crystal	space group	system	functional	remark	calculated least direct gap [eV]	lab value
AsKSe2	No. 9	-	B3LYP	-	2.79	-
cubic barium tin oxide	-	single point on the r2SCAN geometry	mTASK	-	2.79	smallest direct gap 3.5 eV (cubic perovskite, approximate)
half-Heusler BiGdPd	-	-	PBE0	-	0.96	band gap 0.07 eV (polycrystal, thermal activation of resistivity above room temperature)
rhombohedral bismuth iodide	No. 148	structure relaxed with r2SCAN+rVV10	G₀W₀@HSE06	-	3.68	smallest direct gap 1.96 eV (single crystal, spectroscopic ellipsometry)
B2O10Pb4S	No. 14	single point on the r2SCAN geometry	PBEsol-1/2	-	5.11	band gap 4.03 eV (monoclinic)
dysprosium nickel antimonide (DyNiSb)	No. 216	-	rVV10	4f levels left out	1.12	-
normal spinel magnesium aluminum oxide	-	single point on the r2SCAN geometry	G₀W₀@r²SCAN	-	8.74	-
iron trigallide (FeGa3)	No. 136	single point on the r2SCAN geometry	CAM-B3LYP	-	3.88	-
KSbSe2	P-1	on the r2SCAN+rVV10 structure	QSGW	-	2.90	-
OS6Sn2Sr2Zn	No. 113	single point on the r2SCAN geometry	DD-r²SCANH with spin-orbit coupling	-	3.89	band gap 3.52 eV
B1 magnesia	-	-	r²SCANh	-	6.64	band gap 7.5 eV (rocksalt, approximate value)
cesium silver vanadium sulfide (Cs2AgVS4)	No. 70	structure relaxed with r2SCAN+rVV10	r²SCANh	-	2.46	-
aluminate sodalite Al6Ca4O16W	No. 217	-	HSE	-	5.54	-
BaCrO4	Pnma	-	SCAN	-	3.28	band gap 2.63 eV
defect chalcopyrite mercury gallium selenide	-	-	RPBE	-	0.94	smallest direct gap 1.95 eV (thiogallate, 300 K, optical)
neodymium sesquitelluride (Nd2Te3)	No. 62	-	HSE06+D3	4f levels left out	0.19	Nd2Te3 (Th3P4 type, I-43d): band gap 0.6 eV
Ba3Dy2P4S16	No. 60	single point on the r2SCAN geometry	TASK	4f levels left out	3.38	-
thallium bismuth sulfide (TlBiS2)	No. 166	-	revTPSS	-	0.47	band gap 0.4 eV
GeNa2S4Sr	No. 161	single point on the r2SCAN geometry	an optimally tuned hybrid with spin-orbit coupling	-	4.83	optical gap 3.8 eV (at an unstated temperature, from the absorption edge)
barium indium oxide (BaIn2O4)	No. 14	-	r²SCAN0	-	3.92	band gap 2.8 eV (monoclinic, powder, diffuse reflectance)
IrSe2	Pnma	-	r²SCAN+rVV10, corrected for spin-orbit coupling	-	0.60	-
B3 beryllium sulphide	-	single point on the r2SCAN geometry	DD-r²SCANH	-	7.57	-
potassium mercury tin sulfide (K2Hg3Sn2S8)	No. 41	-	r²SCANh	-	2.90	-
Dy2O3	Ia-3	on the r2SCAN structure	LC-ωPBE	4f levels left out	10.79	band gap 4.9 eV
AgInTe2	I-42d	on the r2SCAN+rVV10 structure	HISS	-	1.31	smallest direct gap 1.12 eV (300 K, absorption)
Ge2Na2Se6Zn	No. 140	structure relaxed with r2SCAN+rVV10	G₀W₀@r²SCAN, plus r²SCAN's shift by spin-orbit coupling	-	2.94	-
antifluorite magnesium plumbide	-	single point on the r2SCAN geometry	r²SCANh	-	0.98	-
caesium metavanadate (CsVO3)	No. 57	-	optB88-vdW	-	3.04	-
δ-yttrium sesquisulfide	-	single point on the r2SCAN geometry	DD-r²SCANH with spin-orbit coupling	-	2.84	band gap 2.58 eV (monoclinic)
barium gadolinium indium selenide (Ba2GdInSe5)	No. 36	structure relaxed with r2SCAN+rVV10	r²SCAN0	-	2.94	band gap 2.24 eV (diffuse reflectance)
SSeZr	No. 156	structure relaxed with r2SCAN+rVV10	DD-r²SCANH with spin-orbit coupling	-	1.99	-
cubic Cs2F6KMn	-	-	r²SCAN0	-	4.93	-